* Ni2Sm3SrO8 (space group Amm2): PBE+U E_form -2.84 eV per atom
* Pd2BaAs2 (space group C2/m): DFT (LDA) E_form -0.82 eV per atom
* 3C-SiC: GFN1-xTB (tight binding) Hill shear modulus 137.3 GPa, Hill Young's modulus E_H 336.6 GPa, C11 330.1 GPa, C12 141.9 GPa, C44 176.9 GPa, isotropic Poisson ratio (VRH) 0.226; vs experimental value: shear modulus 192 GPa (zinc blende (3C, beta), quoted earlier experiment), Young's modulus 390 GPa (β, zincblende, approximate), C11 390 GPa (cubic), C12 142 GPa (zinc blende (3C, beta), quoted earlier experiment), C44 256 GPa (β, single crystal, 298 K), Poisson's ratio 0.16 (β, cubic, polycrystal, chemical vapor deposited)
* PtRu (space group R-3m), (0001) plane strained biaxially by -0.5%: DFT-PBEsol calculated bandgap energy 0.00 eV
* SiSn (space group Imm2), +2.4% biaxial strain in the (001) plane, other dimensions held: DFT-PBE calculated bandgap energy 0.00 eV
* CoFePb2O6 (space group Fm-3m), P = 12 GPa: vdW-DF-cx magnetic moment per atom 0.42 μB per atom
* Heusler Co2MnGe, at the lattice parameters of MnCo2Si: DFT-PBEsol (remark: doubtful) density of electronic states g(E) within roughly 0.2 eV on either side of the Fermi level 0.301 states/eV per atom, average Fermi velocity 5.282 10⁵ m/s, spin polarization near the Fermi level 93.52 %, largest on-site spin moment 2.943 μB; vs experimental value: unstrained Co2MnGe (Fm-3m): ordered moment 3.61 μB (for Mn, spin moment, neutron scattering)
* Ti7HfSi7Ge (space group Pm), P = 4.5 GPa: DFT-r2SCAN density of electronic states g(E) within roughly 0.4 eV on either side of the Fermi level 0.345 states/eV per atom
* Ga2AlLi2As (space group P3m1), (10-10) plane strained biaxially by +3%: DFT-PBEsol unit-cell edge length c 6.971 Å, density ρ 3.804 g/cc, avg. NN distance r_NN 2.648 Å, minimum distance from Li to its nearest neighbors 2.762 Å, longest Li–neighbour distance in the first coordination sphere 3.160 Å, relative change in the (10-10) interplanar spacing -2.291 %
* Br2Cl3F3 (space group Cm), +2.25% biaxial strain in the (001) plane: PBE+D3(BJ) calculated bandgap energy 1.67 eV
* In3P2As (space group I-4m2): GFN1-xTB (tight binding) (remark: without LO-TO splitting) highest-frequency Γ mode without LO–TO splitting 339 cm⁻¹
* K2As2SnS6 (space group P-3), uniaxial strain ∥ [11-20]: +1.5%, transverse dimensions constant: DFT-PBEsol calculated minimum direct energy gap 1.516 eV
* delta-GaSe, (0001) plane strained biaxially by +1.5%: PBE+D3(BJ) hole effective mass m_h* harmonically averaged over directions 0.151 m0, E_strain 3.380 meV/atom, mean in-plane normal stress in the tension-positive convention 1.567 GPa; vs experimental value: GaSe (P63mc): hole mass 1.17 m_e (film, 3 layers, in the basal plane, room-temperature ARPES)
* AlIn3P2As2 (space group Cm), (001) plane strained biaxially by -2%: HSE06@PBE calculated bandgap energy 1.40 eV
* GaSc2N3 (space group P-3m1), (0001) plane strained biaxially by -1%: DFT-HSE06 calculated minimum direct energy gap 3.133 eV
* AlHfC2 (space group P4/mmm): DFT-PBE cell volume per atom 11.6 Å³ per atom
* ordered In0.5Ga0.5Te (space group R-3m): DFT-PBE density of electronic states g(E) within roughly 0.2 eV on either side of the Fermi level 0.451 states/eV per atom, average Fermi velocity 8.521 10⁵ m/s
* Ta2HfSi6 (space group C222), (010) plane strained biaxially by +2.4%: DFT-PBE cell volume per atom 15.7 Å³ per atom
* Mo3Ti3C2N4 (space group P-3m1), at the lattice parameters of Hf3Mo3C2N4: DFT-r2SCAN avg. NN distance r_NN 2.234 Å, avg. NN distance at the Ti site (6 neighbors) 2.249 Å
* CoPt3GeSi3 (space group Pm), (001) plane strained biaxially by -1.5%: DFT-r2SCAN cell volume per atom 14.2 Å³ per atom
* Mo2STe3 (space group Imm2): rev-vdW-DF2 (remark: doubtful) hole effective mass m_h* harmonically averaged over directions 1.673 m0
* face-centered cubic Nb: MACE-MPA-0 (machine-learned potential) cell volume per atom 18.8 Å³ per atom; vs experimental value: Nb (Im-3m): volume 18.07 Å³/atom (diffraction)
* PbTe (space group Fm-3m), P = 4 GPa: DFT-HSE06 calculated bandgap energy 0.60 eV; vs experimental value: PbTe (rock salt, Fm-3m) at ambient pressure: band gap 0.19 eV (4 K, earlier experiment)
* Ti5CN4 (space group R-3m): DFT-PBEsol E_form -1.98 eV per atom